{"formula": "Ag3AuI4", "sg": "Pm-3m", "xc": "r2SCAN+rVV10", "volume per atom [Å³ per atom]": 27.5}
{"formula": "tetragonal KPt2N", "sg": "No. 123", "xc": "DFT (r2SCAN)", "volume per atom [Å³ per atom]": 22.2}
{"formula": "trigonal CuTiTe2", "sg": "No. 156", "xc": "DFT (r2SCAN)", "volume per atom [Å³ per atom]": 24.5}
{"formula": "Li7Cu2Nb3S12", "sg": "P-42m", "xc": "DFT (r2SCAN)", "volume per atom [Å³ per atom]": 26.1}
{"formula": "monoclinic YCI", "sg": "No. 12", "xc": "DFT-PBEsol", "volume per atom [Å³ per atom]": 24.2, "experiment": "volume = 24.03 Å³/atom (diffraction)"}
{"formula": "LiMg4AlP4", "sg": "P3m1", "xc": "DFT (r2SCAN)", "volume per atom [Å³ per atom]": 18.5}
{"formula": "orthorhombic La3Al2Si2", "sg": "No. 71", "xc": "DFT (r2SCAN)", "volume per atom [Å³ per atom]": 25.8}
{"formula": "orthorhombic ThRhPd2", "sg": "No. 63", "xc": "DFT (r2SCAN)", "volume per atom [Å³ per atom]": 18.0}
{"formula": "tetragonal gamma-lithium aluminate", "xc": "r2SCAN+rVV10", "volume per atom [Å³ per atom]": 10.3, "experiment": "volume = 10.52 Å³/atom (diffraction)"}
{"formula": "hexagonal AuBi", "sg": "No. 194", "xc": "DFT (r2SCAN)", "volume per atom [Å³ per atom]": 25.6}
{"formula": "rhombohedral AgPaO3", "sg": "No. 167", "xc": "DFT (r2SCAN)", "volume per atom [Å³ per atom]": 14.8}
{"formula": "orthorhombic NbNiP", "sg": "No. 62", "xc": "DFT (r2SCAN)", "volume per atom [Å³ per atom]": 12.9}
{"formula": "orthorhombic Li2Zn3O4", "sg": "No. 25", "xc": "hybrid DFT (HSE06)", "volume per atom [Å³ per atom]": 11.0}
{"formula": "monoclinic K4Hf3Se14", "sg": "No. 15", "xc": "r2SCAN+rVV10", "volume per atom [Å³ per atom]": 29.6}
{"formula": "rhombohedral Li3IrAs6", "sg": "No. 167", "xc": "r2SCAN+D4", "volume per atom [Å³ per atom]": 19.5}
{"formula": "monoclinic cadmium tetraphosphide (CdP4)", "sg": "No. 14", "xc": "r2SCAN+rVV10", "volume per atom [Å³ per atom]": 20.4, "experiment": "volume = 20.67 Å³/atom (diffraction)"}
{"formula": "NaAgF2", "sg": "R-3m", "xc": "DFT (r2SCAN)", "volume per atom [Å³ per atom]": 15.0}
{"formula": "ZrZnAl", "sg": "Imma", "xc": "DFT (r2SCAN)", "volume per atom [Å³ per atom]": 17.0}
{"formula": "CaPb2O3", "sg": "I4/mmm", "xc": "DFT (r2SCAN)", "volume per atom [Å³ per atom]": 17.2}
{"formula": "Zr2Ru3Sb2", "sg": "R3m", "xc": "DFT (r2SCAN)", "volume per atom [Å³ per atom]": 18.4}
{"formula": "LaPt3", "sg": "Pm-3m", "xc": "r2SCAN+rVV10", "volume per atom [Å³ per atom]": 18.4, "experiment": "volume = 16.91 Å³/atom (diffraction)"}
{"formula": "cubic FeCoGaSi", "sg": "No. 216", "xc": "DFT (r2SCAN)", "volume per atom [Å³ per atom]": 11.0}
{"formula": "monoclinic Pt13In9", "sg": "No. 12", "xc": "DFT (r2SCAN)", "volume per atom [Å³ per atom]": 17.7}
{"formula": "rhombohedral magnesium hexafluorosilicate (MgSiF6)", "sg": "No. 148", "xc": "DFT (r2SCAN)", "volume per atom [Å³ per atom]": 11.2}
{"formula": "tetragonal LiCeON", "sg": "No. 129", "xc": "r2SCAN+rVV10", "volume per atom [Å³ per atom]": 15.9}
{"formula": "monoclinic La6Ge2I3Br4", "sg": "No. 12", "xc": "r2SCAN+rVV10", "volume per atom [Å³ per atom]": 35.7}
{"formula": "trigonal HgScGaI6", "sg": "No. 149", "xc": "r2SCAN+rVV10", "volume per atom [Å³ per atom]": 37.8}
{"formula": "orthorhombic MgNiB", "sg": "No. 62", "xc": "DFT (r2SCAN)", "volume per atom [Å³ per atom]": 11.1}
{"formula": "α-Fe2O3", "sg": "R-3c", "xc": "DFT (r2SCAN)", "volume per atom [Å³ per atom]": 10.0, "experiment": "volume = 10.09 Å³/atom (diffraction)"}
{"formula": "monoclinic LiZn3BO5", "sg": "No. 4", "xc": "DFT (r2SCAN)", "volume per atom [Å³ per atom]": 9.9}
{"formula": "tetragonal barium metaniobate (BaNb2O6)", "sg": "No. 75", "xc": "DFT (r2SCAN)", "volume per atom [Å³ per atom]": 14.1, "experiment": "BaNb2O6 (P21/c): volume = 13.86 Å³/atom (diffraction)"}
{"formula": "Nb2NF7", "sg": "C2/m", "xc": "r2SCAN+D4", "volume per atom [Å³ per atom]": 15.4}